Calculated properties

Formula & Symmetry & System & Functional & Remark & Result & experiment \\
\hline
GaSe & P63/mmc & (10-10) surface, 9.8 Å film & revPBE+D3(BJ) & - & workfunction 4.70 eV & GaSe (P-6m2): work function = 5.2 eV (ultraviolet photoemission in ultrahigh vacuum) \\
CaZn₂Ge₂ & P4/nmm & - & PET-OMAD-S (machine-learned potential) & without LO-TO splitting & ω_max(Γ) 260 cm⁻¹ & - \\
NaH6TeO6F & R3 & neutral H interstitial, 30-atom cell, from the pure elements & LDA & doubtful: it includes the strain energy of another functional's geometry & E_f -0.14 eV & - \\
GeHfSn₄N₈ & Pm & - & PET-OMat-S+D3(BJ) (machine-learned potential) & doubtful: the cell and its end members may not have kept one structure & energy relative to the composition-weighted average of GeSn₅N₈ and GeHf₅N₈ in their Pm forms 21.60 meV per atom & - \\
FeB₄ (iron tetraboride) & Pnnm & (010) surface, 10.5 Å film & r²SCAN & doubtful: it includes the strain energy of another functional's geometry & surface formation energy 3.71 J/m² & - \\
SnSiC₂ & P3m1 & - & PBE & - & calculated band-gap energy 1.25 eV & - \\
SnCN₂H₅I₃ & Amm2 & - & PBEsol+D3 & - & E_f -0.66 eV per atom & - \\
Ca₂NF (calcium nitride fluoride) & R3̄m & neutral Ca-site vacancy, 28-atom cell, from the pure elements & LDA & doubtful: it includes the strain energy of another functional's geometry & E_f 5.17 eV & - \\
Mo₄Ag & Fmmm & (010) surface, 8.8 Å film & PBE & - & N(E) within ~0.2 eV of EF 0.895 states/eV per atom & - \\
W₃AlMo₂N₆ & Cm & neutral N-site vacancy (next to 1 Al, 1 Mo and 4 W), 36-atom cell, from the pure elements & r²SCAN & doubtful: it includes the strain energy of another functional's geometry & E_f 2.33 eV & - \\
ZrTiTa₁₂ & R3̄ & - & PET-OMAD-S (machine-learned potential) & - & bulk modulus B0 161 GPa & - \\
L1₁-ordered PtCu & - & - & MACE-MPA-0 (machine-learned potential) & - & mean atomic volume 14.0 Å³/atom & - \\